Computed values

Task: estimate the rev-vdW-DF2 result for Mg2HfZrN4 in P2/m (remark: doubtful: it includes the strain energy of another functional's geometry).
Answer: formation enthalpy -1.62 eV per atom

Task: estimate the WC result for tetragonal Na2LiSbSe4 in No. 82 (remark: doubtful: it includes the strain energy of another functional's geometry).
Answer: formation enthalpy -0.72 eV per atom

Q: What does GGA-PBEsol give for Ni3GeSi2 in Pmm2?
A: The formation enthalpy is -0.43 eV per atom.

Q: What does DFT-LDA give for AgCu2SbSe4 in I-42m?
A: The formation enthalpy is -0.11 eV per atom.

Q: What does HSE06+D3(BJ) give for triclinic C10H12N2O8S2 in No. 2?
A: The formation enthalpy is -0.44 eV per atom.

Task: estimate the rVV10 result for trigonal In5AlP4Bi2 in No. 156.
Answer: formation enthalpy -0.09 eV per atom

Task: estimate the PET-OMat-S (machine-learned potential) result for PtPdRu6Si4 in Pm.
Answer: formation enthalpy -0.43 eV per atom

Task: estimate the GGA-PBEsol result for LaNiRuAl2 in P4/nmm.
Answer: formation enthalpy -0.48 eV per atom

Q: What does LAK give for tetragonal NbRu5Ge4 in No. 123?
A: The formation enthalpy is -0.24 eV per atom.

Q: What does PET-OMat-S (machine-learned potential) give for hexagonal TiRuAs in No. 189?
A: The formation enthalpy is -0.68 eV per atom.

Q: What does optPBE-vdW give for trigonal V3S3Se2Te in No. 156 (remark: doubtful: it includes the strain energy of another functional's geometry)?
A: The formation enthalpy is -0.77 eV per atom.

Task: estimate the r2SCAN+rVV10 result for orthorhombic ScHSSe in No. 36 (remark: doubtful: it includes the strain energy of another functional's geometry).
Answer: formation enthalpy -1.34 eV per atom

Task: estimate the r2SCAN meta-GGA result for Cu2NiSn in P4/nmm.
Answer: formation enthalpy -0.01 eV per atom
As measured, Cu2NiSn (alloy, Fm-3m) has a formation enthalpy of -56.39 kJ/mol (298 K, tin solution drop calorimetry).

Task: estimate the r2SCAN meta-GGA result for tetragonal Ir2CoNiAl4 in No. 99.
Answer: formation enthalpy -0.83 eV per atom

Task: estimate the MACE-MPA-0 (machine-learned potential) result for monoclinic Hg3ZnSe3Te in No. 6.
Answer: formation enthalpy -0.31 eV per atom

Q: What does DFT-LDA give for tetragonal NiCu6Al in No. 123 (remark: doubtful: it includes the strain energy of another functional's geometry)?
A: The formation enthalpy is -0.10 eV per atom.